Relaxed structures from a DFT study of Na on Al's site in Al2O3 (R-3c)

They can include metastable forms and reference structures, such as a clean host or a free molecule. Learned potentials proposed many of the starting structures, and made any amorphous part.

A periodic cell (Al31NaO48, net moment 2 μB), relaxed in HSE06 with forces of up to 0.12 eV/Å left:
80
Lattice="-4.7595 -8.2436 0 -9.5189 0 0 -4.7595 -2.7479 -8.6638" pbc="T T T"
Al -14.274 -8.242 -8.475
Al -7.204 -4.189 -8.47
Al -11.8 -4.133 -8.476
Al -9.49 -8.238 -8.405
O -13.343 -9.637 -7.559
O -8.444 -9.447 -7.629
O -11.165 -8.357 -7.569
O -15.823 -8.318 -7.572
O -13.514 -6.731 -7.555
O -8.764 -6.735 -7.588
O -10.946 -5.514 -7.59
O -6.205 -5.481 -7.582
O -13.401 -4.55 -7.624
O -8.808 -4.237 -7.585
O -11.156 -2.653 -7.582
O -6.753 -2.592 -7.63
Na -4.78 -2.775 -6.928
Al -11.857 -6.857 -6.708
Al -7.12 -6.885 -6.736
Al -9.532 -2.765 -6.703
Al -16.706 -9.646 -6.251
Al -9.496 -5.499 -6.253
Al -11.863 -9.574 -6.167
Al -14.31 -5.491 -6.164
O -15.002 -9.735 -5.415
O -12.642 -8.109 -5.404
O -7.855 -8.118 -5.408
O -15.199 -6.881 -5.392
O -10.437 -6.861 -5.409
O -12.619 -5.613 -5.394
O -7.858 -5.612 -5.411
O -10.232 -4.023 -5.404
O -8.06 -2.739 -5.402
O -10.304 -9.669 -5.318
O -5.515 -4.091 -5.33
O -12.741 -2.739 -5.332
Al -14.289 -8.255 -4.564
Al -9.514 -8.243 -4.571
Al -11.893 -4.11 -4.569
Al -7.134 -4.126 -4.562
Al -4.752 -2.748 -4.212
Al -11.904 -6.857 -4.071
Al -7.141 -6.872 -4.089
Al -9.514 -2.749 -4.088
O -8.794 -6.972 -3.253
O -11.158 -5.372 -3.256
O -8.593 -4.128 -3.256
O -4.045 -1.251 -3.256
O -10.997 -8.214 -3.208
O -6.209 -8.246 -3.239
O -13.552 -6.982 -3.231
O -6.421 -5.417 -3.198
O -3.825 -4.11 -3.248
O -6.4 -2.873 -3.249
O -11.13 -2.845 -3.199
O -8.79 -1.258 -3.241
Al -9.518 -5.493 -2.437
Al -4.738 -5.476 -2.409
Al -7.13 -1.396 -2.436
Al -2.408 -1.358 -2.446
Al -11.903 -4.116 -1.956
Al -7.117 -4.121 -1.952
Al -14.262 -8.236 -1.922
Al -9.532 -8.248 -1.949
O -7.884 -8.348 -1.131
O -10.234 -6.754 -1.08
O -12.799 -5.478 -1.125
O -8.072 -5.478 -1.079
O -5.482 -4.252 -1.075
O -10.241 -4.235 -1.097
O -7.86 -2.655 -1.131
O -3.108 -2.635 -1.092
O -5.666 -1.393 -1.094
O -12.632 -8.381 -1.037
O -5.47 -6.78 -1.046
O -10.435 -1.332 -1.014
Al -7.14 -6.835 -0.317
Al -9.53 -2.764 -0.314
Al -11.892 -6.839 -0.229
Al -4.756 -2.779 -0.245

A periodic cell (Al31NaO48, net moment 2 μB), relaxed in DD-RSH-CAM:
80
Lattice="-4.7595 -8.2436 0 -9.5189 0 0 -4.7595 -2.7479 -8.6638" pbc="T T T"
Al -7.197 -4.226 -8.49
Al -11.77 -4.113 -8.498
Al -14.268 -8.245 -8.438
Al -9.492 -8.244 -8.405
O -13.328 -9.631 -7.573
O -8.444 -9.45 -7.634
O -11.164 -8.365 -7.56
O -15.839 -8.315 -7.574
O -13.52 -6.72 -7.571
O -8.773 -6.732 -7.589
O -10.949 -5.502 -7.596
O -6.198 -5.488 -7.577
O -13.391 -4.508 -7.638
O -8.796 -4.237 -7.59
O -11.15 -2.645 -7.585
O -6.714 -2.628 -7.642
Na -4.766 -2.759 -6.876
Al -11.872 -6.851 -6.721
Al -7.129 -6.89 -6.737
Al -9.52 -2.746 -6.718
Al -16.703 -9.64 -6.251
Al -9.499 -5.492 -6.253
Al -11.876 -9.549 -6.157
Al -14.326 -5.513 -6.153
O -14.997 -9.735 -5.414
O -12.648 -8.095 -5.395
O -7.862 -8.115 -5.407
O -15.21 -6.89 -5.385
O -10.447 -6.856 -5.415
O -12.627 -5.604 -5.406
O -7.86 -5.615 -5.413
O -10.229 -4.013 -5.41
O -8.052 -2.736 -5.414
O -10.316 -9.665 -5.308
O -5.511 -4.1 -5.323
O -12.737 -2.728 -5.319
Al -14.293 -8.257 -4.557
Al -9.522 -8.239 -4.569
Al -11.892 -4.105 -4.57
Al -7.134 -4.129 -4.563
Al -4.752 -2.748 -4.204
Al -11.908 -6.854 -4.074
Al -7.145 -6.873 -4.086
Al -9.514 -2.751 -4.094
O -8.798 -6.973 -3.251
O -11.159 -5.371 -3.26
O -8.592 -4.127 -3.26
O -6.405 -2.878 -3.25
O -4.047 -1.245 -3.254
O -10.996 -8.212 -3.209
O -6.209 -8.249 -3.235
O -13.557 -6.984 -3.228
O -6.423 -5.416 -3.197
O -3.823 -4.113 -3.246
O -11.131 -2.849 -3.202
O -8.792 -1.258 -3.243
Al -2.409 -1.362 -2.454
Al -9.52 -5.492 -2.425
Al -4.74 -5.478 -2.407
Al -7.132 -1.396 -2.445
Al -11.902 -4.124 -1.962
Al -7.12 -4.123 -1.953
Al -14.265 -8.24 -1.914
Al -9.529 -8.243 -1.949
O -7.88 -8.361 -1.129
O -10.232 -6.751 -1.078
O -12.806 -5.479 -1.128
O -8.075 -5.476 -1.081
O -5.483 -4.258 -1.075
O -10.243 -4.245 -1.098
O -7.85 -2.65 -1.131
O -3.108 -2.644 -1.097
O -5.659 -1.394 -1.1
O -12.625 -8.381 -1.039
O -5.483 -6.787 -1.035
O -10.425 -1.351 -1.007
Al -7.167 -6.834 -0.31
Al -9.514 -2.795 -0.311
Al -11.89 -6.828 -0.227
Al -4.756 -2.786 -0.247
